[HSE] CaW2O7 (space group P312): cell volume per atom = 23 A^3/atom
[r²SCAN] Gd5O4(SeO3)2Br3 (space group C2/m): ρ = 6.44 g/cm^3, formation energy with respect to competing phases = -2 meV/atom, cohesive energy = 5.57 eV atom⁻¹
[r²SCAN+U+rVV10] MnB2O4 (space group I-4, #82): ρ = 3.84 g/cm^3, formation energy with respect to competing phases = 23 meV/atom
[GGA-PBE] UAcRb2Se4 (space group R-3m, #166): heat of formation = -1.5 eV atom⁻¹
[GGA-PBE] MoSi2 (space group Cccm, #66): heat of formation = -0.5 eV atom⁻¹ [observed: MoSi2 (I4/mmm): formation enthalpy = -132 kJ/mol (298 K, Knudsen effusion)]
[r²SCAN+rVV10] Cs5I4Cl (space group P4/mmm, #123): ρ = 4.55 g/cm^3, formation energy with respect to competing phases = 15 meV/atom, cohesive energy = 3.00 eV atom⁻¹
[r²SCAN+U+rVV10] VSCl2 (space group Imm2, #44): cell volume per atom = 23 A^3/atom
[r²SCAN+rVV10] PdTeS (space group P21, #4): cell volume per atom = 23 A^3/atom